Calculated properties

Within r²SCAN+rVV10, Dy$_3$TlS (dysprosium thallium sulfide) (Pnma, No. 62) (remark: 4f moments left out; the magnetic order is undecided) is found to have a magnetic moment of 0.16 μB per atom.

intermetallic LaZnSn (P6$_3$/mmc, No. 194) was studied in r²SCAN, with independent particles, where its optical constant k of the film at 365 nm equals 2.64 and its index of refraction of the film at 365 nm equals 2.35.

Gd$_3$Ni$_6$Si$_2$ (gadolinium nickel silicide) (Im$\bar{3}$m, No. 229) was studied in DFT-r2SCAN, where its ρ$_{calc}$ equals 8.69 g/cm^3, its ΔE vs. competing phases equals -3 meV atom⁻¹, its cohesive energy per atom equals 5.07 eV/atom and its total DOS at the Fermi energy equals 0.32 per eV per atom.

Within Boltzmann equation in r²SCAN, with Zr's mass set to 178.5, SrZrP$_2$ (strontium zirconium phosphide) (R$\bar{3}$m, No. 166) (temperature: 300, mass of: Zr, mass: 178.5) (remark: without scattering by electrons; metallic, and in good metals electrons carry most of the heat; the lattice part leaves out scattering by electrons, so may be too high) is found to have a r2SCAN Boltzmann-transport lattice thermal conductivity κ$_{lat}$ at 300 K, averaged over x, y and z, with the mass of one element artificially changed of 6.44 W/m-K, a maximum directional κ$_L$ at 300 K from the r2SCAN phonon Boltzmann transport equation with one element's mass modified of 7.04 W/m-K, a κ$_{lat}$ along the lowest-conductivity axis (T = 300 K, BTE, r²SCAN, mass of one atomic species changed) of 5.24 W/m-K, a κ$_{lat}$ anisotropy ratio (max/min) at 300 K from the r2SCAN phonon BTE with mass substitution on a single element of 1.34, a direction-averaged κ$_L$ at 300 K without isotope scattering (r2SCAN phonon BTE, modified atomic mass for one element) of 6.75 W/m-K and a κ$_{ph}$,a (300 K, r2SCAN BTE, modified mass for one atomic species) of 7.04 W/m-K.

intermetallic Ca$_3$RhGa$_3$ (Imm2, No. 44) (spin-orbit: if heavy) was studied in r²SCAN with the coupling to phonons, where its Sommerfeld coefficient γ (r2SCAN, SOC-corrected where applicable) equals 12.82 mJ/(mol K²).

Within DFT-r2SCAN, Ti4Re3Ni (Im-3m) is found to have a volume of 14.6 Å3/atom.

Within DFT-r2SCAN, the (110) surface of Pd5Si (C2/m) is found to have a surface formation energy of 1.48 J/m2.

Within r²SCAN's bands fitted to HSE06's (with spin-orbit coupling), MgGa$_2$SnN$_4$ (magnesium gallium tin nitride) (Pc, No. 7) (temperature: 900, bands: hse06, carriers: electrons, doping: 19) is found to have an E$_g$ of the adopted band structure in HSE06 with spin-orbit interaction of 2.59 eV.

Within Meep, on r²SCAN+rVV10, intermetallic Th$_4$OsBi$_3$ (P2/c, No. 13) is found to have an ER of the wire-grid polarizer (WGP) at 193 nm of 16.4 dB and a wire-grid transmission for the passed polarisation at 193 nm of 33 %.

Within DFT-r2SCAN, the (11-1) surface of CuSi2P3 (Cc) (remark: may be polar) is found to have a surface formation energy of 1.02 J/m2.

Within DFT-r2SCAN, La$_2$GaN$_3$ (lanthanum gallium nitride) (C2/c, No. 15) is found to have a r2SCAN electronic dielectric constant of 7.66.

Within DFT-r2SCAN, Ge1 N1 Zr3 (Cmcm, No. 63) is found to have a K$_0$ of 166 GPa.

Within strained cells' stresses (r²SCAN+rVV10), O1 Se3 Te1 (P1, No. 1) is found to have a longitudinal elastic stiffness given to AMSET of 29 GPa.

Within rev-vdW-DF2, 2H-WTe$_2$ (P6$_3$/mmc, No. 194) is found to have a computed energy gap of 0.79 eV. Experimentally, WTe2 (1T' monolayer, Pmn21) has a band gap of 0.06 eV (monolayer, film, doped, ARPES).

L10 NiPt (P4/mmm) was studied in DFT-PBEsol, where its phonon-limited electrical resistivity at 300 K in the lowest-resistivity direction equals 4.18 μΩ cm, its mean current spin polarization ⟨P⟩ (e-ph scattering only) equals 56 %, its magnitude of the average transport spin polarization (electron–phonon scattering only) equals 56 % and its highest spin polarisation of the phonon-limited conductivity along any direction equals 58 %.

Within r²SCANh, In$_2$Ti$_2$O$_7$ (indium titanium oxide) (C2/m, No. 12) is found to have a computed minimum vertical gap between the valence and conduction bands of 4.70 eV, a computed SOC-corrected band gap of 4.70 eV, a ρ$_{calc}$ of 4.86 g/cm^3 and a ΔE vs. competing phases of 32 meV atom⁻¹.